When TiLiAu (space group I4mm) is calculated with SevenNet-0 (machine-learned potential) (remark: not the ground state), the atomic volume is 15.8 A^3/atom. When cinnabar-type HgSe is calculated with GW (G0W0@PBE), the calculated bandgap energy is 1.40 eV. In experiments on HgSe (F-43m), the band gap is 0.0 eV (zero-gap material). We ran DFT-PBEsol on orthorhombic HgAg4 (space group Immm) and found that its θ_D from elastic constants is 200.8 K. When triclinic NaAgI6 (space group P-1) is calculated with DFT (r2SCAN), the average electron effective mass is 1.20 m₀. We ran mBEEF on tetragonal TiTa4Fe5 (space group P4/mmm) ((001) in-plane biaxial strain of -1.2%) (remark: doubtful) and found that its magnetic moment is 0.41 μB/atom. When trigonal KCrTeO6 (space group P312) (under 5 GPa pressure) is calculated with hybrid DFT (HSE06), the atomic volume is 13.5 A^3/atom. When monoclinic Ba2Si3O8 (space group P2_1) ((001) in-plane biaxial strain of +1.5%) is calculated with HSEsol+SOC, the calculated bandgap energy is 6.12 eV. When cubic Fe (space group Fm-3m) (parallel spin alignment) is calculated with DFT (r2SCAN), the calculated bandgap energy is 0.00 eV. Experimentally, Fe (Im-3m) has a band gap of 0 eV (a metal, no gap). We ran DFT-PBEsol on tetragonal CoPt2Ni5 (space group I4/mmm) (uniaxial [001] strain of -1.5%) and found that its density of states within about 0.2 eV of the Fermi energy is 1.373 states/eV per atom, its degree of spin polarisation around E_F is -66.48 %, its largest atomic spin magnetic moment is 1.866 μB, its E_strained − E_unstrained is 1.035 meV/atom and its σ (uniaxial, tension positive) is -1.950 GPa. When tetragonal UCu2Si2 (space group I4/mmm) is calculated with hybrid DFT (HSE06), the heat of formation is -0.55 eV per atom. When orthorhombic K2CdSiTe4 (space group Fmm2) ((010) in-plane biaxial strain of +1.5%) is calculated with r2SCAN+rVV10, the hole effective mass (harmonic mean over directions) is 0.629 m₀, the E_strained − E_unstrained is 2.298 meV/atom and the average in-plane normal stress (+ tensile, − compressive) is 0.736 GPa. We ran r2SCAN+D3(BJ) on trigonal TeAs2 (space group P-3m1) (uniaxial [1-100] strain of +1.5%) and found that its mean transverse normal strain is -0.591 %.